{"compound": "Fe6Mn", "space_group": "C2/m, #12", "method": "PBE", "remark": "doubtful", "lattice constant a [Å]": 10.94, "lattice constant b [Å]": 2.470, "lattice constant c [Å]": 6.089, "density [g/cm³]": 8.505, "mean distance to the nearest neighbour [Å]": 2.424, "β of the conventional cell [°]": 112.3}
{"compound": "GaAl2Sb3", "space_group": "P3m1", "method": "PBE", "lattice constant a [Å]": 4.404, "lattice constant c [Å]": 10.78, "density [g/cm³]": 4.485, "mean distance to the nearest neighbour [Å]": 2.695, "shortest distance between two atoms [Å]": 2.692}
{"compound": "CoCdCl4", "space_group": "C2/m, #12", "method": "rev-vdW-DF2", "lattice constant a [Å]": 11.58, "lattice constant b [Å]": 3.659, "lattice constant c [Å]": 6.482, "density [g/cm³]": 3.857, "mean distance to the nearest neighbour [Å]": 2.478, "β of the conventional cell [°]": 101.0}
{"compound": "ordered In0.5Al0.5Sb", "space_group": "Pmn21, #31", "method": "PBEsol", "lattice constant a [Å]": 4.474, "lattice constant b [Å]": 7.732, "lattice constant c [Å]": 7.351}
{"compound": "macedonite (TiPbO3)", "method": "PBEsol", "lattice constant a [Å]": 3.875, "lattice constant c [Å]": 4.190, "density [g/cm³]": 7.997, "mean distance to the nearest neighbour [Å]": 1.999, "mean distance from Pb to its 8 nearest neighbours [Å]": 2.645, "experimental value": "a = 3.905, c = 4.152 Å (tetragonal, 298 K), density 7.9 g/cm³ (single crystal)"}
{"compound": "ordered Cd0.6Hg0.4Se0.4Te0.6", "space_group": "Cm, #8", "method": "r2SCAN", "lattice constant a [Å]": 7.850, "lattice constant b [Å]": 4.532, "lattice constant c [Å]": 18.66}
{"compound": "Zn3CdMg2S6", "space_group": "P3m1, #156", "system": "Li replacing Mg (site 2 of 2), 1 out of 6", "method": "PBE", "lattice constant a [Å]": 3.938, "lattice constant c [Å]": 19.55, "mean distance from the doped site to its 4 nearest neighbours [Å]": 2.401, "change in volume per atom [%]": -1.036}
{"compound": "Zr3SrBa2O9", "space_group": "P-3m1, #164", "method": "PBE", "lattice constant a [Å]": 5.964, "lattice constant c [Å]": 7.298}
{"compound": "ordered In0.5Ga0.5N", "space_group": "Pmn21, #31", "system": "S replacing N (next to 3 Ga and 1 In), x_S = 6.25%", "method": "PBE", "lattice constant a [Å]": 3.439, "lattice constant b [Å]": 5.991, "lattice constant c [Å]": 5.592, "mean distance from the doped site to its 4 nearest neighbours [Å]": 2.420, "change in volume per atom [%]": 4.438}
{"compound": "AlGa2PAs2", "space_group": "P3m1, #156", "method": "PBEsol", "lattice constant a [Å]": 3.957, "lattice constant c [Å]": 9.690, "density [g/cm³]": 4.389, "mean distance to the nearest neighbour [Å]": 2.406, "shortest distance between two atoms [Å]": 2.366}
{"compound": "AlHf", "space_group": "P-6m2, #187", "method": "PBE", "lattice constant a [Å]": 3.062, "lattice constant c [Å]": 4.850, "density [g/cm³]": 8.664, "mean distance to the nearest neighbour [Å]": 3.001, "shortest distance between two atoms [Å]": 3.001, "experimental value": "AlHf (Bf type, Cmcm): density 9.07 g/cm³ (powder, X-ray density from cell)"}
{"compound": "Co3Rh2Ir", "space_group": "P1, #1", "method": "r2SCAN", "lattice constant a [Å]": 2.671, "lattice constant b [Å]": 4.917, "lattice constant c [Å]": 6.250, "density [g/cm³]": 12.57, "mean distance to the nearest neighbour [Å]": 2.528, "mean distance from Ir to its 12 nearest neighbours [Å]": 2.614}
{"compound": "HgMg2", "space_group": "Pnma, #62", "method": "PBEsol", "lattice constant a [Å]": 6.115, "lattice constant b [Å]": 4.614, "lattice constant c [Å]": 8.805, "experimental value": "a = 6.219, b = 4.617, c = 8.799 Å (diffraction, on the paper's own axes)"}
{"compound": "Ti4C3N", "space_group": "Pm-3m, #221", "system": "vanadium replacing Ti (next to 4 C and 2 N), 1 out of 16", "method": "PBEsol", "lattice constant a [Å]": 4.260, "mean distance from the doped site to its 6 nearest neighbours [Å]": 2.110, "change in volume per atom [%]": -0.743}
{"compound": "PtRh", "space_group": "R-3m, #166", "method": "PBEsol", "lattice constant a [Å]": 2.725, "lattice constant c [Å]": 13.31, "density [g/cm³]": 17.34, "mean distance to the nearest neighbour [Å]": 2.720, "shortest distance between two atoms [Å]": 2.720}
{"compound": "Cu2O", "space_group": "Pn-3m, #224", "system": "Cl replacing O, 1 out of 8", "method": "PBEsol", "lattice constant a [Å]": 4.319, "mean distance from the doped site to its 4 nearest neighbours [Å]": 2.159, "change in volume per atom [%]": 6.958}
{"compound": "Ga3Zr", "space_group": "I4/mmm, #139", "method": "PBE", "lattice constant a [Å]": 3.916, "lattice constant c [Å]": 9.174, "density [g/cm³]": 7.090, "mean distance to the nearest neighbour [Å]": 2.769, "shortest distance between two atoms [Å]": 2.769, "experimental value": "a = 3.971, c = 8.729 Å (diffraction)"}
{"compound": "ordered In0.2Ga0.4Al0.4As", "space_group": "R3m, #160", "system": "Si replacing Ga (site 1 of 2), x_Si = 25%", "method": "LDA", "lattice constant a [Å]": 4.066, "lattice constant c [Å]": 48.88, "mean distance from the doped site to its 4 nearest neighbours [Å]": 2.408, "change in volume per atom [%]": 0.094}
{"compound": "ZrN", "space_group": "I4/mmm, #139", "system": "+3% biaxial strain in the (001) plane", "method": "PBE", "lattice constant a [Å]": 3.348, "lattice constant c [Å]": 4.541}
{"compound": "Ge4Si3", "space_group": "Cm, #8", "method": "PBEsol", "lattice constant a [Å]": 6.811, "lattice constant b [Å]": 3.933, "lattice constant c [Å]": 22.55}
{"compound": "WMoTeSe3", "space_group": "P1", "method": "r²SCAN+rVV10", "lattice constant a [Å]": 3.360, "lattice constant b [Å]": 5.811, "lattice constant c [Å]": 13.90}
{"compound": "α-GeTe", "system": "As replacing Te, +1% biaxial strain in the (0001) plane, 1/16 doping", "method": "PBEsol", "lattice constant a [Å]": 4.197, "lattice constant c [Å]": 10.17, "mean distance from the doped site to its 6 nearest neighbours [Å]": 2.798, "change in volume per atom [%]": -1.733}
{"compound": "epsilon-Ag3Sn", "space_group": "Pmmn", "method": "PBE", "lattice constant a [Å]": 4.877, "lattice constant b [Å]": 6.058, "lattice constant c [Å]": 5.258, "experimental value": "a = 4.78, b = 5.968, c = 5.184 Å (diffraction, on the paper's own axes)"}
{"compound": "GeSi3O8", "space_group": "Pmmm", "system": "Cl substituting for O (site 4 of 4), 6.25% Cl", "method": "PBE", "lattice constant a [Å]": 2.798, "lattice constant b [Å]": 6.486, "lattice constant c [Å]": 6.173, "mean distance from the doped site to its 3 nearest neighbours [Å]": 2.168, "change in volume per atom [%]": 10.30}